Calculated properties

GeTaCSn (#156) / r2SCAN meta-GGA / electronic DOS in a window of about ±0.2 eV centered on the Fermi energy: 0.481 states/eV per atom / ⟨v$_F$⟩: 4.561 10⁵ m/s
ZrHfScLiO$_6$ (#82) / SevenNet-l3i5 (machine-learned potential) / lowest Γ-point phonon frequency excluding acoustic modes (imaginary reported as negative): -237.2 cm-1
orthorhombic tridymite (silica) (#20) / SevenNet-0 (machine-learned potential) / cell volume per atom: 15.8 Å³/atom; vs expt.: volume 15.08 Å³/atom (diffraction)
bismuth oxytelluride (#139), cell parameters taken from Bi$_2$O$_2$Se / PBE+D3(BJ) / stiffness matrix element C44: 57.78 GPa / ν (Hill average): 0.297 / aggregate compressional wave velocity V$_P$: 4.223 km s⁻¹ / transverse acoustic velocity v$_T$ in polycrystalline form: 2.270 km s⁻¹ / Debye temperature Θ$_D$ from the average sound velocity: 283.8 K
IrMoSiGe (#25), under 3 GPa / PET-OMAD-S (machine-learned potential) / cell volume per atom: 13.7 Å³/atom
Ti$_2$Cr$_2$Zn$_2$O$_9$ (#165) / r2SCAN meta-GGA / net magnetic moment μ: 0.00 μB/atom
LaKTe$_2$ (#166) / DFT (PBEsol) / lowest Γ-point phonon frequency excluding acoustic modes (imaginary reported as negative): 88.24 cm-1 / one-third of the trace of the high-frequency dielectric tensor: 6.466 / n$_{avg}$ (long-wavelength limit, mean over directions): 2.543 / optical birefringence (extraordinary minus ordinary): -0.428
PtNi (#164) / DFT (PBEsol) / net magnetic moment μ: 0.50 μB/atom; vs expt.: Ni0.5Pt0.5 (alloy, Fm-3m): saturation moment per atom 0.22 μB (average moment per atom)
ordered PbHf$_{0.5}$Zr$_{0.5}$O$_3$ (#123) / vdW-DF-cx (remark: doubtful: it includes the strain energy of another functional's geometry) / ΔE$_f$: -2.72 eV/atom
CuNiHf$_2$ (#38), ε$_{biax}$ = -0.5% in the (001) plane / DFT (PBE) / electronic DOS in a window of about ±0.2 eV centered on the Fermi energy: 0.976 states/eV per atom / ⟨v$_F$⟩: 2.182 10⁵ m/s / energy relative to the unstrained structure: -0.200 meV/atom / ⟨σ$_∥$⟩ (tension positive): -1.135 GPa
Ag5AuSn2 (Amm2) / PW91 / electronic DOS in a window of about ±0.2 eV centered on the Fermi energy: 0.268 states/eV per atom
K2IBr (P4/mmm) / LAK / effective mass of electrons: 0.36 m_e
KH2PO3S (Cm) / DFT (PBEsol) / ε(0): 6.9
2H-copper aluminum oxide, ε$_{biax}$ = -2% in the (0001) plane / DFT (PBEsol) / energy relative to the unstrained structure: 10.25 meV/atom
BiSb3S6, sheet / HSE06 hybrid DFT (remark: doubtful: the cells may differ in a second way, such as a distortion that only some of them made, so their differences needn't come from the stated change) / electron affinity χ: 3.67 eV
ordered Sn$_{0.4}$Ge$_{0.3}$Si$_{0.3}$ (#44), uniaxial strain ∥ [001]: -0.75% / DFT (PBE) / largest Si–ligand distance in the first coordination shell: 2.622 Å / average transverse strain: 0.229 %
titanium orthosilicate (#173), cell parameters taken from GeSiO$_4$ / DFT (PBE) (remark: doubtful) / ⟨d$_{NN}$⟩ (Ti site, 4-fold coordination): 1.800 Å
Ge3Si3N8 (Imm2), -4.5% uniaxial strain along [100], other dimensions held / DFT (PBE) (remark: doubtful) / energy relative to the unstrained structure: 34.71 meV/atom
InGaO$_3$ (#194) / MACE-MPA-0 (machine-learned potential) (remark: without LO-TO splitting) / top zone-centre optical mode: 615 cm-1
TiFeVO$_5$ (#8) / PET-OMat-S (machine-learned potential) / isotropic shear modulus μ (Hill approximation): 65.94 GPa / polycrystalline Young's modulus (Hill): 174.4 GPa / ν (Hill average): 0.323 / aggregate compressional wave velocity V$_P$: 7.833 km s⁻¹ / transverse acoustic velocity v$_T$ in polycrystalline form: 4.008 km s⁻¹ / Debye temperature Θ$_D$ from the average sound velocity: 586.1 K
rhombohedral lanthanum aluminate (#167), ε$_{biax}$ = +3% in the (11$\bar{2}$0) plane / DFT (PBEsol) (remark: without LO-TO splitting) / top zone-centre optical mode: 707 cm-1
trigonal Te (P3121), +1.5% shear strain between [1-100] and [11-20] / PBE+D3(BJ) / energy relative to the unstrained structure: 0.480 meV/atom / shear stress τ: 0.322 GPa
SnMoS$_2$Se$_2$ (#187), under 6 GPa / PBE+D3(BJ) (remark: doubtful: the gap is so narrow that the bands may be crossed or inverted) / calculated minimum direct energy gap: 1.273 eV
HfMo2Cr (P2/m) / DFT (PBE) / cell volume per atom: 16.1 Å³/atom
Co6 Cu1 Rh1 Ta4 (Cm, no. 8), P = 4.5 GPa / r2SCAN meta-GGA / electronic DOS in a window of about ±0.4 eV centered on the Fermi energy: 1.068 states/eV per atom / spin polarization ratio near the Fermi energy: -9.20 % / highest spin moment of any atom: 1.601 Bohr magnetons
NbTaTe$_5$ (#6), under 2 GPa / DFT (PBE) / calculated energy band gap: 0.00 eV
VCrNaO$_5$ (#31) / PBE+U / cell parameter a: 3.669 Å / lattice parameter b: 5.173 Å / cell parameter along the c axis: 11.22 Å
tin dioxide (#180) / rigid-ion Morse (force field) / cell volume per atom: 24.0 Å³/atom; vs expt.: SnO2 (P42/mnm): volume 11.92 Å³/atom (diffraction)
MnCuSe$_2$ (#156) / PET-OMat-S (machine-learned potential) / cell volume per atom: 22.4 Å³/atom
nickel chromate (#62) / r2SCAN meta-GGA / net magnetic moment μ: 0.33 μB/atom
Sn$_5$ZrN$_8$ (#216) / PET-OMAD-S (machine-learned potential) / cell volume per atom: 13.3 Å³/atom
Bi$_2$NClI$_2$ (#115) / PBEsol+D3(BJ) / electronic DOS in a window of about ±0.2 eV centered on the Fermi energy: 0.288 states/eV per atom